Calculated properties

Q: What does r²SCAN give for the (11-20) surface of RuCoCu2Al6 [P3m1] (8.2 Å film)?
A: The DOS near EF (about ±0.2 eV) is 0.456 states/eV per atom.

Task: estimate the DD-RSH-CAM result for Ge substituting for Nb in LaNbO4 [I41/a] (1 in 8).
Answer: calculated largest gap near EF 5.320 eV, calculated energy gap between occupied and unoccupied states 1.119 eV, total spin moment ms of the cell 1 Bohr magnetons and largest local spin magnetic moment μ_spin 0.249 Bohr magnetons
Measurements on undoped LaNbO4 (monoclinic fergusonite, C2/c) find a band gap of 4.35 eV (powder, UV-vis diffuse reflectance).

Task: estimate the PET-OMAD-S+D3(BJ) (machine-learned potential) result for the (010) Cu2TlCsCl4 surface [I222] (7.9-Å-thick slab).
Answer: E_surf 0.25 J/m²

Q: What does rVV10 give for neutral interstitial oxygen in ordered NbWS3.5Te0.5 [P3m1] (36-atom simulation cell)?
A: The DOS near EF (about ±0.4 eV) is 0.403 states/eV per atom.

Task: estimate the r2SCAN+rVV10 result for NiPt2TiZr2Ge3 [Imm2].
Answer: volume per atom 17.9 A^3/atom

Task: estimate the HSE06 result for a (110)-cut slab of Co2Fe3Mn2 (about 11 Å thick, orientation given in the ordered crystal's axes, with platinum in place of the outermost cobalt).
Answer: calculated Eg 0.00 eV

Task: estimate the PET-OMat-S+D3(BJ) (machine-learned potential) result for the (100) surface of Be2SnSiP4 [I-4] (7.8 Å film).
Answer: E_surf 1.38 J/m²

Q: What does HSE06 give for a gold-for-chromium substitution (site 2 of 2) in VMoCr2O6 [R3] (1 out of 8)?
A: The substitutional energy is 6.77 eV.

Task: estimate the r²SCAN result for the (0001) Sn4Pd2Sb surface [R-3m] (9.5-Å-thick slab).
Answer: DOS near EF (about ±0.2 eV) 0.464 states/eV per atom

Q: What does HSE06 give for the (11-20) surface of HfCuZn [P-6m2] (6.4 Å film)?
A: The DOS near EF (about ±0.2 eV) is 0.594 states/eV per atom.

Task: estimate the PBEsol result for CeSF [P4/nmm].
Answer: DOS near EF (about ±0.4 eV) 2.295 states/eV per atom, DOS spin polarization near EF 84.24 % and largest local spin magnetic moment μ_spin 0.830 Bohr magnetons

Q: What does AM05 give for Pd substituting for Ge in thortveitite-type Sc2Ge2O7 [C2/m] (1 in 6) (remark: doubtful)?
A: The calculated largest gap near EF is 1.651 eV.

Task: estimate the HSE06 result for Al2Ca3Si2 [Immm] (remark: doubtful: it includes the strain energy of another functional's geometry).
Answer: formation enthalpy -0.45 eV/atom

Task: estimate the r2SCAN+D3(BJ) result for the neutral hafnium self-interstitial in ordered Hf0.5Zr0.5S0.25Se1.75 [P3m1] (48-atom simulation cell).
Answer: maximum change in position of a host atom 0.077 Å

Task: estimate the GFN1-xTB (tight binding) result for 1T-PtSe2 [P-3m1].
Answer: DOS near EF (about ±0.4 eV) 0.356 states/eV per atom

Task: estimate the PET-OMat-S (machine-learned potential) result for a manganese-for-iron substitution in AlFe2Si [P4/mmm] (1 out of 16).
Answer: substitutional energy 0.23 eV